Computed values

Crystal & Symmetry & observed & Functional & Remark & Result \\
\hline
tetragonal cesium gallium telluride CsGa5Te8 (110) surface & I-4m2 & - & r²SCAN+rVV10 & - & surface formation energy 0.49 J/m² \\
orthorhombic intermetallic DyGa & Cmcm & ordered moment 9.8 μB (for Dy, give or take 0.2, at 3 K, by neutron diffraction) & r2SCAN & 4f moments left out & largest atomic magnetic moment 0.08 μB; magnetisation μ0M 0.06 T; Fermi-level spin polarization magnitude 38 %; energy by which FM order is favored over the best competing order 8 meV per magnetic atom \\
tetragonal copper gold arsenide Cu3AuAs & P4/nmm & - & r²SCAN+D4 & - & formation enthalpy 0.08 eV per atom \\
hexagonal intermetallic TiPtGa & P6_3/mmc & - & r2SCAN & - & formation enthalpy -0.89 eV per atom \\